Computed values

According to PET-OMat-S (machine-learned potential), ZrAu [Cmcm] has a volume of 20 Å³ per atom. At the DFT (PBEsol) level, GaN [R3m] (-0.8% biaxial strain in the (0001) plane) shows a static dielectric constant of 10. When unstrained GaN (wurtzite, P63mc) is measured, the static permittivity is 9. According to HISS, Ag₃LiY₂Ba₂ [I4mm] (uniaxial strain ε = -1.5% along [001]) has a density of states within about 0.2 eV of the Fermi level of 0.745 states/eV per atom, an energy relative to the unstrained cell of 1.011 meV/atom and a uniaxial stress, positive in tension of -0.818 GPa. According to TM, PbCuSeTe [Pmc2₁] (fixed SnPbSeTe cell) has a computed band gap of 0.0 eV. According to r2SCAN meta-GGA, LiNa₂S₃ [Cm] has a density of 1.870 g/cm³, a mean distance to the nearest neighbour of 2.397 Å, a lattice constant a of 7.712 Å, a lattice constant b of 14.50 Å, a lattice constant c of 5.371 Å and a β of the conventional cell of 118.1 °. According to r2SCAN meta-GGA, NbTa₂AsP₂ [Cc] has a density of 10.02 g/cm³, a mean distance to the nearest neighbour of 2.545 Å, a lattice constant a of 11.52 Å, a lattice constant b of 4.766 Å, a lattice constant c of 9.173 Å and a β of the conventional cell of 128.8 °. At the EV93 level, Ca₂SiSe₂S₂ [Cc] shows a hole mass (harmonic mean over directions) of 1.265 m_e. According to GFN1-xTB (tight binding), cubic BAs has a volume of 13 Å³ per atom. In the lab, it shows a volume of 13.63 Å³/atom (diffraction).